Calculated properties

PBE predicts that the (100) surface of ZnSiO3 (zinc metasilicate) (C2/m) (17.8 Å film) has a calculated band gap Eg of 1.37 eV.

revPBE gives zinc-blende iron mononitride (110) (F-43m) (7.5 Å film) (remark: doubtful) a density of states within about 0.2 eV of the Fermi energy of 0.623 states/eV per atom.

r²SCAN gives Al5PAs3Sb (010) (Cm) (4.1 Å film) a calculated band gap Eg of 2.27 eV.

PET-MAD-S 1.6 (machine-learned potential) predicts that Ti2VHfSi8 (Cm) has a bulk elastic modulus of 135 GPa.

PET-OMat-S (machine-learned potential) gives the point defect P(C) (site 2 of 2) in HfC (hafnium carbide) (P6_3mc) (1 in 16) (remark: doubtful: it relaxed to a cell whose proportions differ from the given one's by over 8%) a substitutional energy of -0.13 eV.

PBE gives Nb2MgO5 (001) (Cmcm) (14.7 Å film) a density of states within about 0.2 eV of the Fermi energy of 0.275 states/eV per atom.

PBEsol gives the (11-20) surface of AlB2-type ScB2 (P6/mmm) (7.8 Å film) a mean distance to the closest neighbouring atom of 1.960 angstrom, a vertical distance between the film's topmost and bottommost nuclei of 6.404 angstrom and a shortest interatomic distance of 1.624 angstrom.

r²SCAN predicts that NiPdSi2 (Pmmn) has a density of states within about 0.2 eV of the Fermi energy of 0.254 states/eV per atom.

PBE predicts that the point defect Pd(Ru) in Al6Cu2Ru (P-3m1) (1 in 4) has a density of states within about 0.4 eV of the Fermi energy of 0.359 states/eV per atom.

PBE gives B1 titanium carbide (001) (4.3 Å film) a density of states within about 0.2 eV of the Fermi energy of 0.205 states/eV per atom.

PBE+D3(BJ) predicts that a neutral Sn vacancy in TiSnSe4 (P-3m1) (24-atom cell, from the pure elements) has a formation energy of 2.74 eV.

PBEsol gives the (11-20) surface of RuNiSi4 (R-3m) (7.7 Å film) an electron work function of 4.84 eV.

PET-OMAD-S (machine-learned potential) gives MoHfSi (001) (Pnma) (4.1 Å film) a γ_surf of 2.58 J/m².

In the lab, Cs2TeCl6 (Fm-3m) shows a volume of 31.65 Å³/atom (diffraction). revPBE+D3 predicts that vacancy-ordered double perovskite Cs2TeCl6 (Fm-3m) has a cell volume per atom of 34.6 Å^3/atom.

PBE+D4 gives the (100) surface of MgSiO3 (magnesium metasilicate) (C2/m) (12.6 Å film) an E_vac − E_CBM of 3.25 eV.

r²SCAN gives Al5Mo (10-10) (P6_322) (4.2 Å film) (remark: doubtful: it includes the strain energy of another functional's geometry) a γ_surf of 2.01 J/m².